Calculated properties

| Compound | Space group | System | Theory | Remark | Result | experimental value |
|---|---|---|---|---|---|---|
| triclinic C₁₆Co₂F₂₄Se₈ | No. 2 | - | rVV10 | - | shear modulus (Hill average) 5.05 GPa; Young's modulus (Hill average) 13.56 GPa; largest spin moment on one atom 0.789 μB; Poisson's ratio (Hill average) 0.342 | - |
| hexagonal Sc₃RuIr₂Ga₃ | No. 189 | - | SevenNet-l3i5 (machine-learned potential) | - | shear modulus (Hill average) 26.02 GPa; Young's modulus (Hill average) 73.51 GPa; elastic constant C11 202.2 GPa; elastic constant C12 144.8 GPa; elastic constant C13 118.2 GPa; elastic constant C33 140.9 GPa | - |
| orthorhombic LaCoGa₂ | No. 63 | - | PET-OMat-S (machine-learned potential) | - | shear modulus (Hill average) 19.38 GPa; Young's modulus (Hill average) 53.67 GPa; Poisson's ratio (Hill average) 0.385; longitudinal speed of sound in a polycrystal 3.830 km/s; transverse speed of sound in a polycrystal 1.657 km/s; elastic Debye temperature 205.9 K | - |
| trigonal TiMoTaC₃ | No. 156 | - | MACE-MPA-0 (machine-learned potential) | - | shear modulus (Hill average) 191.8 GPa; Young's modulus (Hill average) 479.9 GPa; elastic constant C11 552.7 GPa; elastic constant C12 181.7 GPa; elastic constant C13 216.0 GPa; elastic constant C33 555.4 GPa | - |
| tetragonal Sr₂CuO₂ClBr | No. 107 | - | MACE-MPA-0 (machine-learned potential) | - | shear modulus (Hill average) 28.55 GPa; Young's modulus (Hill average) 71.65 GPa; elastic constant C11 127.7 GPa; elastic constant C12 54.01 GPa; elastic constant C13 27.25 GPa; elastic constant C33 43.31 GPa | - |
| CrCo5 | P4/mmm | - | MACE-MPA-0 (machine-learned potential) | - | shear modulus (Hill average) 102.1 GPa; Young's modulus (Hill average) 263.8 GPa; elastic constant C11 375.7 GPa; elastic constant C12 94.80 GPa; elastic constant C13 165.2 GPa; elastic constant C33 296.8 GPa | - |
| LiNiO6I | P312 | - | LDA+U | - | shear modulus (Hill average) 44.41 GPa; Young's modulus (Hill average) 114.4 GPa; elastic constant C11 253.4 GPa; elastic constant C12 99.86 GPa; elastic constant C13 30.72 GPa | - |
| YInTeSe | R3m | - | SevenNet-0 (machine-learned potential) | - | shear modulus (Hill average) 15.10 GPa; Young's modulus (Hill average) 39.33 GPa; elastic constant C11 54.90 GPa; elastic constant C12 19.95 GPa; elastic constant C13 23.53 GPa; elastic constant C33 54.87 GPa | - |
| tetragonal SnGeO₄ | No. 82 | - | vdW-DF2 | - | shear modulus (Hill average) 8.28 GPa; Young's modulus (Hill average) 21.82 GPa; elastic constant C11 38.28 GPa; elastic constant C12 3.80 GPa; elastic constant C13 17.86 GPa | - |
| tetragonal Nb₈Cu | No. 139 | - | SevenNet-0 (machine-learned potential) | - | shear modulus (Hill average) 15.46 GPa; Young's modulus (Hill average) 44.95 GPa; elastic constant C11 191.6 GPa; elastic constant C12 146.0 GPa; elastic constant C13 145.7 GPa; elastic constant C33 199.7 GPa | - |
| TiNiCu4Al2 | Pmmm | - | SevenNet-0 (machine-learned potential) | doubtful: it relaxed to a cell whose proportions differ from the given one's by over 8% | shear modulus (Hill average) 35.26 GPa; Young's modulus (Hill average) 97.34 GPa; Poisson's ratio (Hill average) 0.380; longitudinal speed of sound in a polycrystal 5.215 km/s; transverse speed of sound in a polycrystal 2.293 km/s; elastic Debye temperature 329.2 K | - |
| orthorhombic MgBe₃S₃Se | No. 25 | on the lattice of CdBe3S3Se | PET-OMat-S (machine-learned potential) | - | shear modulus (Hill average) 43.18 GPa; Young's modulus (Hill average) 106.5 GPa; Poisson's ratio (Hill average) 0.233; longitudinal speed of sound in a polycrystal 6.831 km/s; transverse speed of sound in a polycrystal 4.030 km/s; elastic Debye temperature 510.3 K | - |
| cubic WRe₄Al | No. 216 | - | MACE-MPA-0 (machine-learned potential) | - | shear modulus (Hill average) 84.42 GPa; Young's modulus (Hill average) 233.6 GPa; elastic constant C11 406.3 GPa; elastic constant C12 297.9 GPa; elastic constant C44 113.7 GPa; Poisson's ratio (Hill average) 0.384 | - |
| hexagonal LiBeP | No. 194 | - | MACE-MPA-0 (machine-learned potential) | - | shear modulus (Hill average) 40.74 GPa; Young's modulus (Hill average) 101.2 GPa; elastic constant C11 204.5 GPa; elastic constant C12 62.39 GPa; elastic constant C13 27.73 GPa; elastic constant C33 59.87 GPa | - |
| rhombohedral V₇Rh₆ | No. 166 | - | SevenNet-0 (machine-learned potential) | - | shear modulus (Hill average) 64.50 GPa; Young's modulus (Hill average) 176.9 GPa; elastic constant C11 356.9 GPa; elastic constant C12 198.3 GPa; elastic constant C13 141.8 GPa; elastic constant C33 379.8 GPa | - |
| trigonal MgAl₂SnO₆ | No. 164 | - | MACE-MPA-0+D3(BJ) (machine-learned potential) | - | shear modulus (Hill average) 66.31 GPa; Young's modulus (Hill average) 167.6 GPa; elastic constant C11 294.9 GPa; elastic constant C12 115.4 GPa; elastic constant C13 64.44 GPa; elastic constant C33 118.0 GPa | - |
| tetragonal Y₃RhZn₂ | No. 123 | - | MACE-MPA-0 (machine-learned potential) | - | shear modulus (Hill average) 32.51 GPa; Young's modulus (Hill average) 84.29 GPa; elastic constant C11 112.1 GPa; elastic constant C12 55.56 GPa; elastic constant C13 49.92 GPa; elastic constant C33 91.22 GPa | - |
| orthorhombic Pt₂GeSn | No. 43 | - | MACE-MPA-0 (machine-learned potential) | - | shear modulus (Hill average) 30.40 GPa; Young's modulus (Hill average) 84.27 GPa; Poisson's ratio (Hill average) 0.386; longitudinal speed of sound in a polycrystal 3.586 km/s; transverse speed of sound in a polycrystal 1.546 km/s; elastic Debye temperature 195.0 K | - |
| cubic MnF₃ | No. 221 | - | MACE-MPA-0 (machine-learned potential) | - | shear modulus (Hill average) 37.87 GPa; Young's modulus (Hill average) 97.49 GPa; elastic constant C11 167.7 GPa; elastic constant C12 30.66 GPa; elastic constant C44 24.90 GPa; Poisson's ratio (Hill average) 0.287 | - |
| cubic CoNi₇ | No. 225 | - | MEAM (force field) | - | shear modulus (Hill average) 94.16 GPa; Young's modulus (Hill average) 243.3 GPa; elastic constant C11 272.8 GPa; elastic constant C12 156.1 GPa; elastic constant C44 129.8 GPa; Poisson's ratio (Hill average) 0.292 | - |
| Co4Pt3Ni | Immm | - | EAM (force field) | - | shear modulus (Hill average) 57.42 GPa; Young's modulus (Hill average) 157.8 GPa; Poisson's ratio (Hill average) 0.374; longitudinal speed of sound in a polycrystal 4.389 km/s; transverse speed of sound in a polycrystal 1.967 km/s; elastic Debye temperature 286.2 K | - |
| rock salt CuO | - | - | SevenNet-l3i5 (machine-learned potential) | - | shear modulus (Hill average) 36.07 GPa; Young's modulus (Hill average) 101.1 GPa; elastic constant C11 190.9 GPa; elastic constant C12 162.4 GPa; elastic constant C44 65.88 GPa; Poisson's ratio (Hill average) 0.402 | CuO (C2/c): shear modulus = 47 GPa (polycrystal, measured elastic data extrapolated to full density), Young's modulus = 125 GPa (polycrystal, measured elastic data extrapolated to full density), Poisson's ratio = 0.31 (polycrystal, measured elastic data extrapolated to full density) |
| orthorhombic MgScNO | No. 57 | - | DFT (r2SCAN) | - | shear modulus (Hill average) 70.92 GPa; Young's modulus (Hill average) 184.0 GPa; Poisson's ratio (Hill average) 0.297; longitudinal speed of sound in a polycrystal 8.577 km/s; transverse speed of sound in a polycrystal 4.607 km/s | - |
| hexagonal Mg₃Y₃PtAuAl | No. 174 | - | MACE-MPA-0 (machine-learned potential) | - | shear modulus (Hill average) 25.75 GPa; Young's modulus (Hill average) 68.20 GPa; elastic constant C11 97.73 GPa; elastic constant C12 35.23 GPa; elastic constant C13 60.80 GPa; elastic constant C33 72.67 GPa | - |
| trigonal Ti₄FeAl₂O | No. 164 | - | SevenNet-l3i5 (machine-learned potential) | - | shear modulus (Hill average) 39.58 GPa; Young's modulus (Hill average) 105.3 GPa; elastic constant C11 145.8 GPa; elastic constant C12 84.80 GPa; elastic constant C13 70.04 GPa; elastic constant C33 190.5 GPa | - |
| TiMoNi4Ag2 | P-4m2 | - | SevenNet-0 (machine-learned potential) | - | shear modulus (Hill average) 42.99 GPa; Young's modulus (Hill average) 118.7 GPa; elastic constant C11 200.5 GPa; elastic constant C12 158.4 GPa; elastic constant C13 139.1 GPa; elastic constant C33 209.7 GPa | - |
| CsKOsO4 | I-4 | - | MACE-MPA-0 (machine-learned potential) | - | shear modulus (Hill average) 3.32 GPa; Young's modulus (Hill average) 9.38 GPa; elastic constant C11 33.70 GPa; elastic constant C12 15.08 GPa; elastic constant C13 12.41 GPa; elastic constant C33 22.29 GPa | - |
| tetragonal Pt₆NiBi | No. 123 | - | PET-OMat-S (machine-learned potential) | - | shear modulus (Hill average) 33.54 GPa; Young's modulus (Hill average) 94.85 GPa; elastic constant C11 218.6 GPa; elastic constant C12 175.9 GPa; elastic constant C13 161.7 GPa; elastic constant C33 218.8 GPa | - |
| rhombohedral CuScO₂ | - | - | DFT (PBEsol) | - | shear modulus (Hill average) 45.96 GPa; Young's modulus (Hill average) 125.0 GPa; elastic constant C11 216.7 GPa; elastic constant C12 72.22 GPa; elastic constant C13 108.6 GPa | - |
| monoclinic Ta₅Pd | No. 12 | - | EAM (force field) | - | shear modulus (Hill average) 61.28 GPa; Young's modulus (Hill average) 165.0 GPa; Poisson's ratio (Hill average) 0.346; longitudinal speed of sound in a polycrystal 4.086 km/s; transverse speed of sound in a polycrystal 1.980 km/s; elastic Debye temperature 253.2 K | - |
| tetragonal Ca₂NiCu₃Ga₄ | No. 115 | - | MACE-MPA-0 (machine-learned potential) | - | shear modulus (Hill average) 17.86 GPa; Young's modulus (Hill average) 48.98 GPa; elastic constant C11 95.96 GPa; elastic constant C12 30.53 GPa; elastic constant C13 58.13 GPa; elastic constant C33 90.93 GPa | - |
| tetragonal Na₂InAlS₄ | No. 82 | on the lattice of Na2InAlSe4 | DFT (PBEsol) | - | shear modulus (Hill average) 13.04 GPa; Young's modulus (Hill average) 31.33 GPa; elastic constant C11 42.36 GPa; elastic constant C12 3.64 GPa; elastic constant C13 12.97 GPa | - |